DFT results

LDA gives NbSe4V (space group No. 187) an electronic density of states near the Fermi level (within about 0.2 eV) of 0.780 states/eV per atom, a spin polarization ratio near the Fermi energy of -16.82 % and a largest on-site spin moment of 0.683 μ_B.
PBEsol gives ordered Ge0.5Si0.5O2 (space group No. 65) (1.5 GPa) an ε(0) of 12.
RPBE predicts that α-cobalt metal (initially P-3m1) has an electronic density of states near the Fermi level (within about 0.2 eV) of 0.861 states/eV per atom, a spin polarization ratio near the Fermi energy of -65.85 % and a largest on-site spin moment of 1.631 μ_B. Experiment gives it an ordered moment of 1.71 μB (powder, for Co).
PET-OMat-S (machine-learned potential) gives ordered Ge0.7Si0.3 (space group No. 160) an E_f of 0.0 eV/atom.
PBEsol gives HgMn5Se2Te4 (space group No. 156) a volume of 29 A^3/atom.
LDA predicts that SnPbSi3Ge5 (space group P1) has a volume of 23 A^3/atom.
rev-vdW-DF2 gives ordered W0.5Mo0.5O3 (space group No. 11) an effective mass of electrons of 0.51 m_e.
r2SCAN gives CuF4In (space group No. 65) (strained +5.4% in shear between [010] and [100]) a largest on-site spin moment of 0.149 μ_B.
mBJ gives GeHg2Se4 (space group No. 82) a calculated minimum vertical band gap of 1.182 eV. When it is measured, the band gap is 1.17 eV (powder, UV-vis diffuse reflectance).
r2SCAN gives Al3As2Sb (space group Cm) a volume of 25 A^3/atom.
PBE predicts that InGaScAlO6 (space group Cm) (+3% uniaxial strain along [010]) has a volume of 12 A^3/atom.
r2SCAN gives a sheet of LaI2 a calculated energy gap of 0.0 eV.
optB88-vdW gives a two-dimensional (2D) nanosheet of ordered PdSe0.5Te0.5 (with the lattice vectors of Ni2SeTe) (remark: doubtful) a vacuum work function of 5.5 eV.
PET-OMat-S (machine-learned potential) predicts that AsGa3P2 (space group No. 9) has an E_f of -0.4 eV/atom.
GFN1-xTB (tight binding) gives ordered MoS1.5Se0.5 (space group No. 11) (uniaxial strain ε = +0.5% along [010]) (remark: doubtful: it relaxed to a cell whose proportions differ from the given one's by over 8%) a hole conductivity effective mass (directional harmonic mean) of 1.082 m_e, a ΔE vs. the undeformed cell of 0.181 meV atom⁻¹ and a uniaxial stress (tension positive) of 0.629 GPa.
CHGNet 0.3.0 (machine-learned potential) predicts that InO3V (space group No. 161) has a volume of 12 A^3/atom.